DFT results

1. HfTiO4(110) surface in Pmc21, film thickness 10.7 Å: PBE theoretical min. direct gap 3.060 eV
2. SrCd2As2(10-11) surface in P-3m1, film thickness 6.8 Å: HSE06@PBE theoretical min. direct gap 1.384 eV
3. SnGe2Te3 in Cm: LDA theoretical min. direct gap 0.486 eV
4. SnBiSbTe4 in R3m, sheet, 2 layers: PBE theoretical min. direct gap 0.445 eV
5. Pb3Si5 in R3m, (11-20) surface, 4.3 Å film: PBE (remark: doubtful: the gap is so narrow that the bands may be crossed or inverted) theoretical min. direct gap 0.170 eV
6. LiCl(10-10) surface in P63mc, film thickness 6.8 Å: r2SCAN theoretical min. direct gap 6.584 eV; vs measured: bulk LiCl (Fm-3m): band gap = 9.5 eV (approximate, exciton absorption not clearly separated, optical absorption)
7. zircon-type ThSiO4(110) surface, film thickness 10.1 Å: HSEsol theoretical min. direct gap 5.762 eV
8. Ca2Si(111) surface in Fm-3m, film thickness 4.1 Å: r²SCAN+D3(BJ) theoretical min. direct gap 1.251 eV; vs measured: bulk Ca2Si (Pnma): band gap = 0.9 eV (298 K, from conductivity slope or optical absorption edge, not stated which)
9. cubic Ag2O(111) surface in Pn-3m, film thickness 5.4 Å: r2SCAN theoretical min. direct gap 0.836 eV; vs measured: bulk Ag2O (Pn-3m): band gap = 1.46 eV
10. orthorhombic tridymite (SiO2) in C2221, (110) slab, film thickness 13.2 Å: PBEsol theoretical min. direct gap 1.389 eV; vs measured: bulk SiO2 (P42/mnm): optical gap = 8.75 eV (single crystal, 290 K, optical absorption threshold)
11. LaSi2TaO8 in I-4m2: PW91 theoretical min. direct gap 3.168 eV
12. romarchite (SnO), 2D form, 4 layers thick: PBE+D3 theoretical min. direct gap 1.770 eV; vs measured: bulk SnO (P4/nmm): smallest direct gap = 2.5 eV
13. MgTe, (10-10) surface slab, thickness ≈ 7 Å: HSE06 theoretical min. direct gap 2.595 eV
14. pyrite-type RuS2 in Pa-3: HSE06 theoretical min. direct gap 2.165 eV; vs measured: smallest direct gap = 1.85 eV
15. MgZnSe2(10-10) surface in P63mc, film thickness 10.8 Å: HSE06 theoretical min. direct gap 2.390 eV
16. InP, (110) surface slab, ca. 8 Å thick, outermost indium exchanged for yttrium: HSE06 theoretical min. direct gap 1.314 eV